Calculated properties

Calculations on a N_{O} center (site 3 of 4) in CdMg₆O₈Zn in C2/m (6.25% N substitution) with r²SCAN yield a theoretical widest DOS gap near the Fermi level E_F of 1.863 eV and a theoretical HOMO-LUMO gap of 0.187 eV.
Calculations on WMo3Se6Te2 in Pm with PBE0 yield a theoretical widest DOS gap near the Fermi level E_F of 1.581 eV and a theoretical HOMO-LUMO gap of 1.581 eV.
Measurements on undoped ZnGeP2 (I-42d) find a band gap of 2.05 eV (experimental pseudodirect gap quoted from Landolt-Börnstein). Calculations on Mo substituting for Zn in chalcopyrite ZnGeP2 in I-42d (1 in 8) with HSE yield a theoretical widest DOS gap near the Fermi level E_F of 1.024 eV and a theoretical HOMO-LUMO gap of 1.024 eV.
Calculations on a neutral Hᵢ center in IO₆PbSc in P312 (27 atoms/cell) with r²SCAN0 (remark: doubtful) yield a theoretical widest DOS gap near the Fermi level E_F of 2.513 eV.
Calculations on ordered In₀.₆₂₅Al₀.₃₇₅P in Cm with DD-r²SCANH yield a theoretical widest DOS gap near the Fermi level E_F of 2.216 eV and a theoretical HOMO-LUMO gap of 2.216 eV.
Calculations on a freestanding sheet of HfPt₃Se₈ with r²SCAN yield a theoretical widest DOS gap near the Fermi level E_F of 0.880 eV and a theoretical HOMO-LUMO gap of 0.880 eV.
Calculations on a neutral V_{Hg} center in Cd₂HgMgS₄ in Pm (32 atoms/cell) with GGA-PBEsol (remark: doubtful: the moment doesn't fit the electron count, so bands are partly filled on this k-mesh) yield a theoretical widest DOS gap near the Fermi level E_F of 1.272 eV and a theoretical HOMO-LUMO gap of 0.000 eV.
Calculations on an I_{Te} center (site 1 of 3) in ordered MoSe₁.₂₅Te₀.₇₅ in P1 (1 in every 6 substituted) with r²SCAN+D3(BJ)-ATM yield a theoretical widest DOS gap near the Fermi level E_F of 0.574 eV and a theoretical HOMO-LUMO gap of 0.000 eV.
When KCrS2 (R-3m) is measured, the ordered moment is 3.04 μB (powder, for Cr, neutron diffraction). Calculations on KCrS2 in R3m with HSE yield a theoretical widest DOS gap near the Fermi level E_F of 2.459 eV, a theoretical HOMO-LUMO gap of 2.459 eV and a maximum local spin moment of 3.041 μ_B.
In the lab, undoped LiNbO3 (trigonal, R3c) shows a band gap of 4.2 eV (single crystal). Calculations on a Cu_{Li} center in ferroelectric LiNbO₃ in R3c (25% Cu substitution) with HSEsol yield a theoretical widest DOS gap near the Fermi level E_F of 2.674 eV and a theoretical HOMO-LUMO gap of 2.674 eV.
With HSE, we obtain for Ge₉Si₂Sn in Cm a theoretical widest DOS gap near the Fermi level E_F of 0.526 eV and a theoretical HOMO-LUMO gap of 0.526 eV.
Experiment gives Cu2GeS4Zn (I-42m) a band gap of 2.25 eV (stannite, 300 K, direct). With r²SCANh, we obtain for stannite Cu₂GeS₄Zn a theoretical widest DOS gap near the Fermi level E_F of 1.478 eV and a theoretical HOMO-LUMO gap of 1.478 eV.
With HISS, we obtain for Al₂B₃N₅ in Imm2 a theoretical widest DOS gap near the Fermi level E_F of 5.246 eV and a theoretical HOMO-LUMO gap of 5.246 eV.
With HSE, we obtain for an I_{Se} center in K₂PdSe₂ in C2/m (1 in every 14 substituted) a theoretical widest DOS gap near the Fermi level E_F of 1.439 eV and a theoretical HOMO-LUMO gap of 0.000 eV.
In the lab, Zn3V2O8 (Cmce) shows a band gap of 2.96 eV (powder, UV-vis absorption edge with integrating sphere). With revPBE0, we obtain for Zn3V2O8 in Cmce a theoretical widest DOS gap near the Fermi level E_F of 5.302 eV and a theoretical HOMO-LUMO gap of 5.302 eV.
Calculations on a Ge_{Sb} center (site 1 of 4) in Al₇AsP₂Sb₄ in R3m (1 in every 16 substituted) with DFT-LDA (remark: doubtful: the moment doesn't fit the electron count, so bands are partly filled on this k-mesh) yield a theoretical widest DOS gap near the Fermi level E_F of 0.231 eV and a theoretical HOMO-LUMO gap of 0.000 eV.
With GGA-PBEsol, we obtain for a Cr_{W} center (site 2 of 3) in MoSe₃Te₅W₃ in Cm (1 in every 6 substituted) a theoretical widest DOS gap near the Fermi level E_F of 0.708 eV and a theoretical HOMO-LUMO gap of 0.708 eV.
With HSE, we obtain for C₄HgN₄Se₄Zn in P1 a theoretical widest DOS gap near the Fermi level E_F of 3.553 eV and a theoretical HOMO-LUMO gap of 3.553 eV.
In the lab, undoped InO3Y (P63cm) shows a band gap of 3.8 eV (powder, diffuse reflectance edge). With HSE, we obtain for a P_{O} center (site 3 of 4) in hexagonal InO₃Y in P6₃cm (1 in every 18 substituted) a theoretical widest DOS gap near the Fermi level E_F of 1.240 eV, a theoretical HOMO-LUMO gap of 1.240 eV, a total spin moment m_s of the cell of 1 μ_B and a maximum local spin moment of 0.440 μ_B.
With r²SCAN+D4, we obtain for a Sb_{Te} center (site 3 of 6) in Cd₂MgTe₆Zn₃ in Pm (1 in every 12 substituted) a theoretical widest DOS gap near the Fermi level E_F of 1.301 eV and a theoretical HOMO-LUMO gap of 0.000 eV.
With GGA-PBEsol, we obtain for a C_{P} center in B₄N₃P in Amm2 (1 in every 8 substituted) a theoretical widest DOS gap near the Fermi level E_F of 0.229 eV and a theoretical HOMO-LUMO gap of 0.000 eV.
With HISS, we obtain for a Mo_{W} center in Ba₂MnO₆W in I4/mmm (1 in every 4 substituted) (remark: not the ground state; doubtful: the result may owe much to the strain of another method's geometry) a theoretical widest DOS gap near the Fermi level E_F of 1.846 eV and a theoretical HOMO-LUMO gap of 1.846 eV.
Calculations on a Cu_{Ag} center (site 2 of 2) in Ag₃O₈PdSc₃ in C2/m (1 in every 6 substituted) with HSE yield a theoretical widest DOS gap near the Fermi level E_F of 2.031 eV and a theoretical HOMO-LUMO gap of 2.031 eV.
With HISS, we obtain for Si₆Sn in Cm a theoretical widest DOS gap near the Fermi level E_F of 0.602 eV and a theoretical HOMO-LUMO gap of 0.602 eV.